Computed values

formula	space group	system	theory	remark	result	experiment
AlBN2	Pmc21	+1% uniaxial strain along [100]	PBEsol	-	longest distance from Al to its first shell of neighbours 1.892 Å; mean transverse strain -0.161 %	-
HfSiC2	P3m1	-	MACE-MPA-0 (machine-learned potential)	without LO-TO splitting	top optical phonon 748 cm⁻¹	-
VWN2	P4/mmm	-	MACE-MPA-0 (machine-learned potential)	-	volume 9.3 Å³ per atom	-
InGaSTe	Fmmm	at 4 GPa	LDA	doubtful: the k-mesh, or the interpolation on it, may be too coarse	volume 22.4 Å³ per atom	-
h-TiAl2	-	-	PBE	-	longest distance from Ti to its first shell of neighbours 3.015 Å	-
MnRhB2P2	Pm	-	PET-OMat-S (machine-learned potential)	without LO-TO splitting	top optical phonon 648 cm⁻¹	-
NbSSe	P63mc	-	PET-MAD-S 1.6 (machine-learned potential)	doubtful: it includes the strain energy of another functional's geometry	energy of formation -1.09 eV per atom	-
WGeSi	I4mm	-	TPSS	doubtful: it includes the strain energy of another functional's geometry	energy of formation -0.19 eV per atom	-
rock-salt thallium monochloride	Fm-3m	-	PBE	-	theoretical band gap 2.56 eV	TlCl (Pm-3m): band gap = 3.2 eV (single crystal, luminescence excitation spectra)
Sc2TaNbN4	P-6m2	-	PET-OMat-S (machine-learned potential)	-	volume 10.9 Å³ per atom	-
HfZrCrN3	Imm2	-	r²SCAN	doubtful	density of states within about 0.2 eV of the Fermi level 0.417 states/eV per atom	-
HgZnSSe	P3m1	+0.8% (0001) biaxial strain	LDA	-	volume 23.4 Å³ per atom	-
Ga5AlP5As	Cm	at 1.5 GPa	LDA	-	hole mass (harmonic mean over directions) 0.230 m_e	-
HfTiSnSiO8	I-4m2	at 8 GPa	r²SCAN	-	mean electron mass 2.38 electron masses	-
CdZn2O3	Cmc2_1	+2% (001) biaxial strain	PBE	-	energy relative to the unstrained cell 5.299 meV/atom; mean in-plane stress, positive in tension 3.168 GPa	-
Ti4FeS8	F-43m	-	WC	-	net moment 0.20 μB per atom	-
TaNbAl6	C2/m	+2.4% [001] uniaxial strain	PBEsol	-	density of states within about 0.4 eV of the Fermi level 0.177 states/eV per atom; energy relative to the unstrained cell 6.866 meV/atom; uniaxial stress, positive in tension 5.820 GPa	-
GaAlP2	Cm	Cm ordering, 56% unlike pairs	r²SCAN	-	energy of formation -0.62 eV per atom	-
TiWZn6	P4/mmm	-	PET-OMat-S (machine-learned potential)	-	elastic constant C44 88.00 GPa	-
NaCl-type copper monochloride	-	-	PBE+D3(BJ)	-	theoretical band gap 0.42 eV	CuCl (F-43m): band gap = 3.3 eV (approximate)
Ga5BAs6	P3m1	-3% (10-10) biaxial strain	GFN1-xTB (tight binding)	-	energy relative to the unstrained cell 15.06 meV/atom; mean in-plane stress, positive in tension -3.602 GPa	-
CuPt-ordered GaAlAs2	-	-	PBE+D3(BJ)	without LO-TO splitting	top optical phonon 364 cm⁻¹	-
In3AlSb3As	Pmmm	+1.6% uniaxial strain along [100]	PBE	-	lattice constant a 4.114 Å; lattice constant b 5.894 Å; lattice constant c 8.755 Å; density 6.349 g/cm³; mean distance to the nearest neighbour 2.878 Å; shortest distance from Al to its first shell of neighbours 2.851 Å	-
TaNbCN	P3m1	-2.4% (10-10) biaxial strain	PBEsol	-	volume 13.2 Å³ per atom	-